With r2SCAN+U, we obtain for CuVF₆ [P-1] a bulk elastic modulus of 29 GPa.
Calculations on Ag₂GaAlSe₄ [I-4] with HSE yield a mean atomic volume of 24.9 Å³ per atom.
With HSEsol, we obtain for Na₂AuBi₂ [C2/m] a calculated band gap Eg of 0.00 eV.
Calculations on Cu5O2(PO4)2 [P-1] with r²SCAN yield a highest magnetic moment on any atom of 0.66 μ_B, a μ0M of 0.00 T and a min(E_non-FM) − EFM of -22.6 meV per magnetic atom.
Calculations on Ga₂Te₂Se [Imm2] with r2SCAN+rVV10 yield a bulk elastic modulus of 31 GPa. In the lab, Ga2Te2Se (defect zincblende, periodic 2D vacancy structures, F-43m) shows a bulk modulus of 45 GPa (powder, 300 K, high-pressure X-ray diffraction in diamond anvil cell).
With HSE, we obtain for Ag₂SnTeSe₂ [Cc] a calculated band gap Eg of 0.70 eV.
Calculations on SrIBr₂ [C2/m] with r2SCAN+rVV10 yield an E_form of -1.75 eV per atom.
With r²SCAN, we obtain for CdGaAlTe₄(101) [I-4] a surface energy of 0.35 J/m^2.
With r²SCAN, we obtain for the (100) surface of Li2CaSiS4 [I-42m] an ionization potential (IP) of 6.74 eV.
With r²SCAN, we obtain for ScGa [Cmcm] a bulk elastic modulus of 83 GPa.
With r²SCAN, we obtain for NdMg₂FeO₆ [Pc] a calculated density of 5.44 g/cc and a formation energy ΔEcp relative to the most competing phases of 36 meV per atom.
With r²SCAN, we obtain for Ti₆CN(2-1-12) [P-31c] a workfunction of 3.91 eV.